1. Pb2SnS3 in P21/m, (010) surface, 6.3 Å film: PBE surface formation energy 0.39 J/m2
2. BST 50/50 in #107, neutral O vacancy (6-fold site), 40-atom supercell, referenced to the pure elements: TPSS (remark: doubtful: it includes the strain energy of another functional's geometry) ΔEf 5.13 eV
3. HfZr3O8 in #38, substitutional Nb on the Zr site (site 2 of 2), 1-in-6 replacement: PET-OMat-S (machine-learned potential) ΔE_sub 3.48 eV
4. TiMoN2 in #164: PBEsol bulk modulus B 335 GPa
5. MgPb7S8 in #10, substitutional Ga on the Pb site (site 3 of 5), 7.14% Ga-doped: PBEsol a 7.111 Å, unit cell dimension b 4.076 Å, c 13.51 Å, ⟨d⟩ from the doped site to its 6 NNs 2.734 Å, volume change per atom -2.320 %
6. TiSi2O6 in #21, neutral O vacancy (next to 2 Si), simulation box of 36 atoms: PBEsol mean outward relaxation of the nearest neighbours around the defect -0.305 Å, largest atomic shift in the host crystal 0.347 Å
7. Li2MnFeV2O8 in #12, neutral O vacancy (next to 1 Li, 1 Mn and 1 V), simulation box of 42 atoms: PBEsol (remark: doubtful: the moment doesn't fit the electron count, so bands are partly filled on this k-mesh) net spin magnetisation per cell 26.68 Bohr magnetons, maximum local spin moment 3.768 Bohr magnetons
8. InGa3Se3S in #156, substitutional Pb on the In site, 1-in-4 replacement: vdW-DF (remark: doubtful: it includes the strain energy of another functional's geometry) ΔE_sub 1.37 eV
9. fergusonite lanthanum orthoniobate in #15, (010) surface plane, 17.1 Å thick film: PBE conduction band minimum below the vacuum level 3.11 eV
10. AgCuZn2 in P4/mmm, (110) surface, 4.3 Å film: PBE average nearest-neighbour interatomic distance 2.608 Å, slab thickness d between the centres of the outermost atoms 2.314 Å, shortest interatomic contact 2.559 Å
11. NbVO5 in Cm: HSE06 theoretical largest energy gap near the Fermi level 3.188 eV, theoretical gap between the highest occupied and lowest unoccupied levels 3.188 eV
12. InAlSbAs in #156, (11-20) surface plane, 10.9 Å thick film: PBEsol0 theoretical E_gap 1.99 eV
13. Si2CGe in #160, (11-20) surface plane, 5.3 Å thick film: PET-MAD-S 1.6 (machine-learned potential) surface formation energy 1.35 J/m2
14. VCrBr5Cl, two-dimensional crystal: PBEsol magnetic moment per atom 0.62 μB/atom
15. PbCdI4 in #10: MACE-MPA-0+D3(BJ) (machine-learned potential) bulk modulus B 14 GPa
16. dihafnium sulfide in #194: PBEsol mean atomic volume 18.8 Å3/atom
17. willemite-II trisilicon tetranitride, neutral Si vacancy, in the nitrogen-rich limit, using a cell of 28 atoms: SevenNet-0 (machine-learned potential) ΔEf 7.66 eV
18. moganite (silicon(IV) oxide) in #15, (001) surface plane, 3.4 Å thick film: LDA VBM depth below vacuum 8.93 eV [observed: SiO2 (amorphous): ionisation energy = 9.4 eV]
19. Na3Cu2F5 in #139, (110) surface plane, 9.5 Å thick film: PBEsol VBM depth below vacuum 4.04 eV
20. HgMg3S2Se2 in #156, (11-20) surface plane, 8.3 Å thick film: r2SCAN surface formation energy 0.45 J/m2
21. In3Ga3Se4Te2 in #8, two-dimensional crystal, 1 monolayer: PBE+D3(BJ) CBM effective mass 0.17 m0
22. MoSeTe in #164, neutral Mo-on-Se antisite, +1.2% biaxial strain in the (0001) plane of the ordered structure, 24-atom supercell: rev-vdW-DF2 mean outward relaxation of the nearest neighbours around the defect -0.142 Å, largest atomic shift in the host crystal 0.147 Å
23. Sn3GeS4, sheet: rSCAN (remark: doubtful: it relaxed to a cell whose proportions differ from the given one's by over 8%) VBM depth below vacuum 5.16 eV
24. InAlP2 in Pmc21: HSE03 theoretical Eg (direct) 2.290 eV [observed: Al0.5In0.5P (alloy, F-43m): smallest direct gap = 2.69 eV (film, 5 K)]
25. ScInN2 in #59, (010) surface plane, 9.2 Å thick film: PBE VBM depth below vacuum 4.15 eV
26. Ru2GaP in #4, (001) surface plane, 9.7 Å thick film: PBEsol (remark: doubtful: it includes the strain energy of another functional's geometry) surface formation energy 1.97 J/m2
27. Cd4ZnSe5 in Cm: PBEsol CBM effective mass 0.06 m0
28. Ga3P2As in P3m1, (11-20) surface, 5.8 Å film: PBEsol+D3 theoretical E_gap 0.26 eV
29. InGa5Al2N8 in #119, neutral Ga vacancy (site 1 of 2), simulation box of 32 atoms: PBEsol mean outward relaxation of the nearest neighbours around the defect 0.215 Å, largest atomic shift in the host crystal 0.275 Å
30. CuSi2P3 in P3m1, As substituting for P (next to 4 Si), 1 in 12: PBE a 3.766 Å, c 9.151 Å, ⟨d⟩ from the doped site to its 4 NNs 2.432 Å, volume change per atom 1.347 %
31. WC-type molybdenum mononitride in #187, (11-20) surface plane, 7.1 Å thick film: LDA DOS within ~0.2 eV of EF 0.650 states/eV per atom
32. SrBaIrO4 in #107: SevenNet-0 (machine-learned potential) mean atomic volume 15.1 Å3/atom